When In2GaAl2B3P8 in P222 is calculated with PBEsol, the volume is 17.7 Å³/atom.
We ran PBEsol on AuCu<sub>2</sub>Sn<sub>3</sub> in P-3m1 and found that its volume is 19.6 Å³/atom.
Experiment gives YNiIn2 (Cmcm) a volume of 20.52 Å³/atom (diffraction). When YNiIn2 in Cmcm is calculated with r2SCAN+rVV10, the volume is 20.3 Å³/atom.
When TiAlO3 in Pnma is calculated with r2SCAN, the volume is 9.0 Å³/atom.
We ran PET-OMAD-S+D3(BJ) (machine-learned potential) on MgAsSe<sub>3</sub> in R-3 and found that its volume is 22.5 Å³/atom.
We ran HSE06 on Ca4N2ClI in R-3m and found that its volume is 20.9 Å³/atom.
When ordered AlP<sub>0.4</sub>Sb<sub>0.6</sub> in R3m is calculated with PET-OMat-S+D3(BJ) (machine-learned potential), the volume is 25.3 Å³/atom.
We ran MS-PBEl on Ti4Co2Al5 in P2/m and found that its volume is 15.4 Å³/atom.
We ran HSE06 on KCO<sub>2</sub>H in Cmcm and found that its volume is 14.3 Å³/atom.
We ran PET-OMAD-S (machine-learned potential) on CsMgKTe<sub>2</sub> in C2/m and found that its volume is 42.8 Å³/atom.
When PdF4 (Fdd2) is measured, the volume is 12.57 Å³/atom (diffraction). When PdF4 in I41md is calculated with PBEsol, the volume is 12.6 Å³/atom.
When NbMo<sub>2</sub> in I4/mmm is calculated with r2SCAN+SOC, the volume is 16.3 Å³/atom.